| Formula | Symmetry | System | measured | Method | Volume [Å³ per atom] |
|---|---|---|---|---|---|
| VPt₂Se₄Te₂ | C2/m | -0.8% uniaxial deformation along [010] | - | PBE+D3(BJ) | 21.6 |
| aluminum arsenide (AlAs) | - | (111) biaxial strain, ε = +1% | unstrained AlAs (F-43m): volume = 22.67 Å³/atom (diffraction) | GFN1-xTB (tight binding) | 22.0 |